According to PET-OMAD-S (machine-learned potential), 8H-SiC [P63mc] has a volume per atom of 10 Å³/atom. As measured, it has a volume of 10.34 Å³/atom (8-layer polytype, diffraction).
At the PBEsol+U level, chalcopyrite copper gallium telluride shows a volume per atom of 27 Å³/atom.
At the HSE06 hybrid DFT level, Ga2BNAs2 [Cm, #8] shows a volume per atom of 16 Å³/atom.
At the r2SCAN meta-GGA level, LaYNi4In2 [P-6m2, #187] shows a volume per atom of 19 Å³/atom.
At the PET-OMat-S (machine-learned potential) level, AuGaTeSe [I212121, #24] shows a volume per atom of 28 Å³/atom.
According to DFT-LDA, sellaite (magnesium fluoride) has a volume per atom of 10 Å³/atom. Experiment gives MgF2 (P42/mnm) a volume of 10.73 Å³/atom (diffraction).
At the r2SCAN meta-GGA level, ZnCdAt4 [P2221] shows a volume per atom of 44 Å³/atom.
At the r2SCAN meta-GGA level, LaYTl2Te3S [Pm, #6] shows a volume per atom of 35 Å³/atom.
At the DFT-LDA level, RhNiHg2 [P4/mmm, #123] shows a volume per atom of 15 Å³/atom.
According to r2SCAN+SOC, CaTaGe [P4/nmm, #129] has a volume per atom of 22 Å³/atom.
According to r2SCAN meta-GGA, Cs5HBr2F2 [C2/m, #12] has a volume per atom of 36 Å³/atom.
At the HSE12s+SOC level, Ti2Mo3WC3 [P3m1] shows a volume per atom of 12 Å³/atom.
At the HSE06 hybrid DFT level, PtIr2Cu [P4/mmm] shows a volume per atom of 14 Å³/atom.
At the MACE-MPA-0 (machine-learned potential) level, SrZn2Ag3 [P6/mmm, #191] shows a volume per atom of 21 Å³/atom.
At the GGA-PBEsol level, YNi4Sn [Cmmm] shows a volume per atom of 15 Å³/atom.
According to HSE06 hybrid DFT, Sc4YAl3N8 [R3m, #160] has a volume per atom of 11 Å³/atom.
At the HSE06 hybrid DFT level, Sr2PtAl [R3m] (-2% uniaxial strain along [11-20]) shows a volume per atom of 34 Å³/atom.
At the SevenNet-l3i5 (machine-learned potential) level, RhCuTe4 [P2/m, #10] shows a volume per atom of 25 Å³/atom.
At the PET-OMat-S (machine-learned potential) level, VCo2Zn [P4/mmm] shows a volume per atom of 12 Å³/atom.
At the r2SCAN50 level, YSc2In3Se6 [C2/m, #12] shows a volume per atom of 27 Å³/atom.
According to optB88-vdW, BeO [I4/m] has a volume per atom of 8 Å³/atom. Experiment gives BeO (P63mc) a volume of 6.90 Å³/atom (diffraction).
According to GGA-PBEsol, Ta2AuAl [Cmm2, #35] has a volume per atom of 17 Å³/atom.
At the Stillinger-Weber (force field) level, Cd4HgTe5 [I-4m2, #119] shows a volume per atom of 34 Å³/atom.
At the OFR2 level, BaCO3 (barium carbonate) [R3m, #160] shows a volume per atom of 14 Å³/atom. Experimentally, BaCO3 (Pnma) has a volume of 15.19 Å³/atom (diffraction).